{"compound": "PbTeF6", "space_group": "P21/c, monoclinic", "method": "DFT (r2SCAN)", "mean phonon frequency (Pb) [cm-1]": 73, "mean phonon frequency (Te) [cm-1]": 188, "mean phonon frequency (F) [cm-1]": 263}
{"compound": "Ca3ZnON2", "space_group": "P4/mmm, tetragonal", "method": "hybrid DFT (HSE06)", "electronic permittivity": 4.67, "refractive index": 2.16, "birefringence": 0.199, "reflectance below the gap": 0.135, "electronic polarisability [Å³ per formula unit]": 14.0}
{"compound": "BaMoO4", "space_group": "Pnma, orthorhombic", "method": "DFT (r2SCAN)", "remark": "has imaginary modes; without LO-TO splitting", "highest zone-center phonon [cm⁻¹]": 927, "experiment": "BaMoO4 (I41/a): highest zone-centre phonon = 892 cm⁻¹ (spontaneous Raman)"}
{"compound": "MgZnTe2", "space_group": "Cm, monoclinic", "system": "positive charge carriers (holes)", "method": "HSE06 + SOC", "Seebeck coefficient at 600 K (doping 1e+18 per cm³) [μV/K]": 589, "Seebeck coefficient at 600 K (doping 1e+19 per cm³) [μV/K]": 393, "Seebeck coefficient at 600 K (doping 1e+20 per cm³) [μV/K]": 208, "Seebeck coefficient at 600 K (doping 1e+21 per cm³) [μV/K]": 67}
{"compound": "BaB2Se6", "space_group": "Cmce", "method": "DFT (r2SCAN)", "nearest neighbours (B–Se) [Å]": 2.04, "nearest neighbours (Ba–Se) [Å]": 3.41}
{"compound": "body-centered orthorhombic BeH2", "method": "DFT (r2SCAN)", "formation energy [eV per atom]": -0.1, "experiment": "BeH2 (amorphous): formation enthalpy = -19 kJ/mol"}
{"compound": "Y3GaO6", "space_group": "Cmc21, orthorhombic", "method": "DFT (r2SCAN)", "highest polar longitudinal frequency [cm-1]": 693}
{"compound": "Ti3SnO7", "space_group": "P21/m, monoclinic", "system": "n-type carriers", "method": "HSE06 + SOC", "Seebeck coefficient at 600 K (doping 1e+18 per cm³) [μV/K]": -774, "Seebeck coefficient at 600 K (doping 1e+19 per cm³) [μV/K]": -576, "Seebeck coefficient at 600 K (doping 1e+20 per cm³) [μV/K]": -378, "Seebeck coefficient at 600 K (doping 1e+21 per cm³) [μV/K]": -183}
{"compound": "Ba3Fe2RhO9", "space_group": "P63mc, hexagonal", "method": "r2SCAN+U", "mean phonon frequency (Ba) [cm-1]": 102, "mean phonon frequency (Fe) [cm-1]": 241, "mean phonon frequency (Rh) [cm-1]": 264, "mean phonon frequency (O) [cm-1]": 371}
{"compound": "Ca2GeB2O7", "space_group": "P-421m, tetragonal", "method": "DFT (r2SCAN)", "largest longitudinal e [C/m²]": 0.05, "largest longitudinal d [pC/N]": 0.3, "largest shear d [pC/N]": 0.8, "size of hydrostatic d [pC/N]": 0.0, "largest longitudinal g [mV m/N]": 4.1, "largest thickness coupling k2 [%]": 0.0}
{"compound": "HgZnS2", "space_group": "Cm, monoclinic", "system": "n-type carriers", "method": "HSE06 + SOC", "Seebeck coefficient at 600 K (doping 1e+18 per cm³) [μV/K]": -340, "Seebeck coefficient at 600 K (doping 1e+19 per cm³) [μV/K]": -159, "Seebeck coefficient at 600 K (doping 1e+20 per cm³) [μV/K]": -50}
{"compound": "YF3", "space_group": "P63/m, hexagonal", "system": "for T = 600 K", "method": "DFT (r2SCAN)", "lattice thermal conductivity (a) [W/(m K)]": 2.9, "lattice thermal conductivity (b) [W/(m K)]": 2.9, "lattice thermal conductivity (c) [W/(m K)]": 4.9}
{"compound": "Sr2AgAuO4", "space_group": "C2/m", "method": "DFT (r2SCAN)", "rms displacement along one axis at 298 K (Ag) [Å]": 0.112, "rms displacement along one axis at 298 K (Sr) [Å]": 0.092, "rms displacement along one axis at 298 K (Au) [Å]": 0.076, "rms displacement along one axis at 298 K (O) [Å]": 0.097}
{"compound": "CaCuIn2", "space_group": "Cmcm, orthorhombic", "method": "DFT (r2SCAN)", "phonon-limited resistivity at 300 K [μΩ cm]": 15}
{"compound": "Ta10Ga6N", "space_group": "P-31m, trigonal", "method": "DFT (r2SCAN)", "mean on site force constant (Ta) [N/m]": 233, "mean on site force constant (Ga) [N/m]": 197, "mean on site force constant (N) [N/m]": 186}
{"compound": "Mg2ZrO4", "space_group": "C2/m, monoclinic", "system": "n-type carriers", "method": "HSE06 + SOC", "highest power factor over relaxation time (300 K) [×10¹⁰ W/(m K² s)]": 4.9, "highest power factor over relaxation time (600 K) [×10¹⁰ W/(m K² s)]": 16, "highest power factor over relaxation time (900 K) [×10¹⁰ W/(m K² s)]": 28}